Calculated properties

- orthorhombic Mg3Hg3Zn2Se8 [#35], on the lattice of Cd3Hg3Zn2Se8: DFT-r2SCAN elastic Debye temperature 205.2 K
- PbSn [R-3m], started as CuPt type: WC density of states within about 0.2 eV of the Fermi level 0.518 states/eV per atom, energy relative to the P4/mmm structure -102.1 meV/atom
- AlNbO4 [P-4m2]: LAK (remark: doubtful) hole mass (harmonic mean over directions) 1.112 m_e
- rhombohedral CdHgSe2 [#160]: DFT-PBEsol volume 28.6 Å³/atom
- PbSiGe2 [P3m1], -1.5% uniaxial strain along [11-20]: DFT-PBEsol density of states within about 0.2 eV of the Fermi level 0.147 states/eV per atom, energy relative to the unstrained cell 1.687 meV/atom, uniaxial stress, positive in tension -1.316 GPa
- layered α-LiAlO2, +2.4% biaxial strain in the (0001) plane, other dimensions held: SevenNet-l3i5 (machine-learned potential) energy relative to the unstrained cell 13.11 meV/atom, mean in-plane stress, positive in tension 10.02 GPa
- Sr2ZnN2 [I4/mmm], +1% biaxial strain in the (100) plane: GLLB-SC (remark: doubtful) hole mass (harmonic mean over directions) 0.994 m_e
- orthorhombic AlB3N4 [#44], at 3 GPa: r2SCAN+D3(BJ) lattice constant a 2.621 Å, lattice constant b 12.52 Å, lattice constant c 4.677 Å, density 2.498 g/cm³, mean distance to the nearest neighbour 1.490 Å, shortest distance from N to its first shell of neighbours 1.358 Å
- trigonal Ta2Pt3SSe9 [#156]: PBE+D3(BJ) formation energy -0.53 eV/atom
- tetragonal Ba2ZrTiO6 [#123], +2.4% biaxial strain in the (001) plane: DFT-PBE volume 14.5 Å³/atom
- Ag6GaSn [Pmm2]: PET-MAD-S 1.6 (machine-learned potential) shear modulus (Hill average) 22.79 GPa, Young's modulus (Hill average) 62.32 GPa
- monoclinic ScAlO3 [#12], -1.5% uniaxial strain along [100]: PET-OMat-S+D3(BJ) (machine-learned potential) volume 11.2 Å³/atom [expt.: unstrained ScAlO3 (Pnma): volume = 9.30 Å³/atom (293 K, diffraction)]